Computed values

PET-OMat-S (machine-learned potential) predicts that the titanium tantalum niobium carbide TiTaNbC3 (space group P-3m1) (P-3m1 ordering, 33% unlike pairs) has a shear modulus (Hill average) of 174.2 GPa, a Young's modulus (Hill average) of 433.1 GPa, a highest zone-centre vibration of the computed cell of 674.4 cm⁻¹ and an energy relative to the P3m1 order of 0.827 meV/atom.

PET-OMat-S (machine-learned potential) predicts that the silver bismuth sulfide Ag2BiS3 (space group P21/c) has a shear modulus (Hill average) of 10.05 GPa, a Young's modulus (Hill average) of 27.57 GPa, a Poisson's ratio (Hill average) of 0.371, a longitudinal speed of sound in a polycrystal of 2.918 km/s, a transverse speed of sound in a polycrystal of 1.320 km/s and an elastic Debye temperature of 151.6 K.

PET-OMat-S (machine-learned potential) predicts that hexagonal diamond Si has a shear modulus (Hill average) of 63.35 GPa, a Young's modulus (Hill average) of 154.5 GPa, an energy relative to the Ia-3 structure of -148.6 meV/atom, a Poisson's ratio (Hill average) of 0.220, a Vickers hardness (empirical estimate) of 9.566 GPa and a longitudinal speed of sound in a polycrystal of 8.788 km/s. In experiments on Si (Fd-3m), the Poisson's ratio is 0.23 (substrate), the microindentation hardness is 1150 kgf/mm² and the longitudinal speed of sound is 9.04 km/s. In experiments on Si (phase not stated), the shear modulus is 66.5 GPa (isotropic average) and the Young's modulus is 160 GPa (polycrystal, microscale structure).

SevenNet-l3i5 (machine-learned potential) predicts that Zr2TiSiO8 (space group Cmmm) has a shear modulus (Hill average) of 103.5 GPa, a Young's modulus (Hill average) of 268.8 GPa, a Poisson's ratio (Hill average) of 0.298, a longitudinal speed of sound in a polycrystal of 8.718 km/s, a transverse speed of sound in a polycrystal of 4.673 km/s and an elastic Debye temperature of 692.8 K.

PBEsol predicts that wurtzite SiGe (space group P63mc) has a shear modulus (Hill average) of 56.93 GPa, a Young's modulus (Hill average) of 138.5 GPa and an energy relative to the I-4m2 structure of 11.56 meV/atom.

MACE-MPA-0 (machine-learned potential) predicts that La2FeO4 (space group Fmmm) (remark: not the ground state; doubtful) has a shear modulus (Hill average) of 42.87 GPa, a Young's modulus (Hill average) of 115.1 GPa, a highest zone-centre vibration of the computed cell of 611.8 cm⁻¹, a Poisson's ratio (Hill average) of 0.343, a longitudinal speed of sound in a polycrystal of 5.177 km/s and a transverse speed of sound in a polycrystal of 2.532 km/s.

MACE-MPA-0 (machine-learned potential) gives WMo7N8 (space group P3m1) a shear modulus (Hill average) of 196.5 GPa, a Young's modulus (Hill average) of 500.7 GPa, an elastic constant C11 of 554.7 GPa, an elastic constant C12 of 187.2 GPa, an elastic constant C13 of 274.0 GPa and an elastic constant C33 of 854.9 GPa.

PET-OMAD-S (machine-learned potential) predicts that Hf3NbTi2N6 (space group C2/m) has a shear modulus (Hill average) of 148.7 GPa, a Young's modulus (Hill average) of 377.4 GPa, a Poisson's ratio (Hill average) of 0.269, a longitudinal speed of sound in a polycrystal of 6.680 km/s, a transverse speed of sound in a polycrystal of 3.753 km/s and an elastic Debye temperature of 566.1 K.

SevenNet-l3i5 (machine-learned potential) gives the scandium lutetium aluminum oxide ScLuAl2O6 (space group P21/c) a shear modulus (Hill average) of 66.05 GPa, a Young's modulus (Hill average) of 172.1 GPa, a Poisson's ratio (Hill average) of 0.302, a longitudinal speed of sound in a polycrystal of 6.541 km/s, a transverse speed of sound in a polycrystal of 3.481 km/s and an elastic Debye temperature of 516.5 K.

PET-OMAD-S (machine-learned potential) predicts that HfWCSi (space group R3m) has a shear modulus (Hill average) of 24.18 GPa, a Young's modulus (Hill average) of 69.51 GPa, an elastic constant C11 of 257.0 GPa, an elastic constant C12 of 131.8 GPa, an elastic constant C13 of 153.2 GPa and an elastic constant C33 of 286.2 GPa.

Stillinger-Weber (force field) gives CdZnSSe (space group P3m1) a shear modulus (Hill average) of 35.96 GPa, a Young's modulus (Hill average) of 91.17 GPa, an elastic constant C11 of 118.9 GPa, an elastic constant C12 of 41.95 GPa, an elastic constant C13 of 37.47 GPa and an elastic constant C33 of 117.5 GPa.

EAM (force field) predicts that Cu has a shear modulus (Hill average) of 47.96 GPa, a Young's modulus (Hill average) of 128.9 GPa, an elastic constant C11 of 170.0 GPa, an elastic constant C12 of 121.8 GPa and an elastic constant C44 of 75.80 GPa. In the lab, it shows a shear modulus of 45.4 GPa (polycrystal, 295 K, reviewed average of published measurements), a Young's modulus of 124 GPa (fcc), a C11 of 168.3 GPa (single crystal, 298 K), a C12 of 121.4 GPa (fcc) and a C44 of 75.39 GPa (single crystal, 300 K).

PET-OMat-S (machine-learned potential) gives In8N5P3 (space group P3m1) a shear modulus (Hill average) of 36.10 GPa, a Young's modulus (Hill average) of 94.77 GPa, an elastic constant C11 of 130.9 GPa, an elastic constant C12 of 55.76 GPa, an elastic constant C13 of 58.95 GPa and an elastic constant C33 of 151.0 GPa.

SevenNet-0 (machine-learned potential) predicts that Pb2TiHfO6 (space group P4/mmm) has a shear modulus (Hill average) of 82.16 GPa, a Young's modulus (Hill average) of 212.4 GPa, an elastic constant C11 of 276.9 GPa, an elastic constant C12 of 124.8 GPa, an elastic constant C13 of 107.7 GPa and an elastic constant C33 of 302.2 GPa.

SevenNet-0 (machine-learned potential) gives the yttrium aluminum oxide YAlO3 (space group Imma) a shear modulus (Hill average) of 86.57 GPa, a Young's modulus (Hill average) of 224.2 GPa, a Poisson's ratio (Hill average) of 0.295, a longitudinal speed of sound in a polycrystal of 7.553 km/s, a transverse speed of sound in a polycrystal of 4.075 km/s and an elastic Debye temperature of 619.6 K. As measured, YAlO3 (perovskite structure, Pnma) has a longitudinal speed of sound of 8.12 km/s (polycrystal) and a transverse speed of sound of 4.57 km/s (polycrystal).

PBEsol predicts that perovskite KZnF3 has a shear modulus (Hill average) of 37.81 GPa, a Young's modulus (Hill average) of 98.47 GPa, an elastic constant C11 of 141.4 GPa, an elastic constant C12 of 53.80 GPa and an elastic constant C44 of 34.28 GPa. Measurements on it find a shear modulus of 39.2 GPa (Voigt average of measured elastic constants), a C11 of 134.5 GPa, a C12 of 52.7 GPa and a C44 of 38.1 GPa.

PET-MAD-S 1.6 (machine-learned potential) gives HfNbSi4 (space group Amm2) a shear modulus (Hill average) of 87.86 GPa and a Young's modulus (Hill average) of 218.5 GPa.

PET-OMAD-S (machine-learned potential) predicts that the tantalum niobium phosphide TaNbP2 (space group Imm2) has a shear modulus (Hill average) of 100.2 GPa and a Young's modulus (Hill average) of 255.4 GPa.

EAM (force field) gives intermetallic FeAl (space group Pm-3m) a shear modulus (Hill average) of 38.48 GPa, a Young's modulus (Hill average) of 99.44 GPa, an elastic constant C11 of 103.9 GPa, an elastic constant C12 of 67.58 GPa and an elastic constant C44 of 63.33 GPa. In the lab, it shows a Young's modulus of 260 GPa.

AM05 gives wurtzite CdTe (space group P63mc) a shear modulus (Hill average) of 12.52 GPa, a Young's modulus (Hill average) of 33.67 GPa, an elastic constant C11 of 54.60 GPa, an elastic constant C12 of 29.69 GPa and an elastic constant C13 of 23.87 GPa. In experiments on CdTe (F-43m), the shear modulus is 14.2 GPa. In experiments on CdTe (phase not stated), the Young's modulus is 35.9 GPa (polycrystal, 77 K, hot-pressed Irtran).

MACE-MPA-0 (machine-learned potential) predicts that La2AsO2 (space group I4/mmm) has a shear modulus (Hill average) of 36.32 GPa, a Young's modulus (Hill average) of 96.74 GPa, an elastic constant C11 of 167.2 GPa, an elastic constant C12 of 88.39 GPa, an elastic constant C13 of 64.70 GPa and an elastic constant C33 of 117.3 GPa.

PBE gives A7 Sb a shear modulus (Hill average) of 23.62 GPa, a Young's modulus (Hill average) of 57.70 GPa, an elastic constant C11 of 88.81 GPa, an elastic constant C12 of 23.80 GPa, an elastic constant C13 of 19.99 GPa and an elastic constant C33 of 36.09 GPa. In the lab, Sb (R-3m) shows a shear modulus of 20.6 GPa, a Young's modulus of 77.9 GPa (as-cast), a C11 of 101 GPa (α-As type), a C12 of 34.5 GPa (single crystal, 295 K), a C13 of 26.4 GPa (single crystal, 298 K) and a C33 of 44.5 GPa (single crystal, ultrasonic pulse echo).

PET-OMat-S (machine-learned potential) predicts that PtPd3GeSi3 (space group Pm) has a shear modulus (Hill average) of 55.04 GPa and a Young's modulus (Hill average) of 146.3 GPa.

SevenNet-0 (machine-learned potential) predicts that fcc Co has a shear modulus (Hill average) of 56.42 GPa, a Young's modulus (Hill average) of 146.7 GPa, an elastic constant C11 of 168.6 GPa, an elastic constant C12 of 99.48 GPa and an elastic constant C44 of 78.40 GPa. In experiments on it, the Young's modulus is 199.7 GPa (β (fcc), 298 K), the C11 is 225 GPa (298 K), the C12 is 160 GPa (298 K) and the C44 is 92 GPa (298 K). In experiments on Co (P63/mmc), the shear modulus is 79 GPa.

MACE-MPA-0 (machine-learned potential) predicts that NiCoF2Cl2 (space group Cmmm) has a shear modulus (Hill average) of 33.66 GPa and a Young's modulus (Hill average) of 84.25 GPa.

PET-MAD-S 1.6 (machine-learned potential) gives As2GaN3 (space group Pm) a shear modulus (Hill average) of 29.02 GPa and a Young's modulus (Hill average) of 72.43 GPa.

MACE-MPA-0+D3(BJ) (machine-learned potential) gives Ga2TeSe (space group P-3m1) a shear modulus (Hill average) of 19.19 GPa, a Young's modulus (Hill average) of 47.96 GPa, an elastic constant C11 of 71.11 GPa, an elastic constant C12 of 21.24 GPa, an elastic constant C13 of 14.78 GPa and an elastic constant C33 of 49.51 GPa.

MACE-MPA-0 (machine-learned potential) predicts that the niobium zirconium chromium nitride NbZrCrN3 (space group P3m1) has a shear modulus (Hill average) of 103.7 GPa, a Young's modulus (Hill average) of 274.2 GPa, an elastic constant C11 of 400.8 GPa, an elastic constant C12 of 196.1 GPa, an elastic constant C13 of 193.6 GPa and an elastic constant C33 of 347.4 GPa.

MACE-MPA-0 (machine-learned potential) gives MgHfFe2Pt2 (space group Imm2) a shear modulus (Hill average) of 69.61 GPa and a Young's modulus (Hill average) of 184.2 GPa.

SevenNet-0+D3(BJ) (machine-learned potential) predicts that Al4TeSeS2 (space group R3m) has a shear modulus (Hill average) of 12.08 GPa, a Young's modulus (Hill average) of 31.10 GPa, an elastic constant C11 of 52.03 GPa, an elastic constant C12 of 14.86 GPa, an elastic constant C13 of 11.24 GPa and an elastic constant C33 of 42.08 GPa.

SevenNet-l3i5 (machine-learned potential) gives HgGeO3 (space group R32) a shear modulus (Hill average) of 24.47 GPa, a Young's modulus (Hill average) of 69.39 GPa, an elastic constant C11 of 208.9 GPa, an elastic constant C12 of 172.1 GPa, an elastic constant C13 of 80.73 GPa and an elastic constant C33 of 201.5 GPa.

PET-OMAD-S+D3(BJ) (machine-learned potential) predicts that CuAu-ordered Ga2PAs has a shear modulus (Hill average) of 39.76 GPa, a Young's modulus (Hill average) of 101.5 GPa, an elastic constant C11 of 137.7 GPa, an elastic constant C12 of 30.02 GPa, an elastic constant C13 of 57.98 GPa and an elastic constant C33 of 111.3 GPa.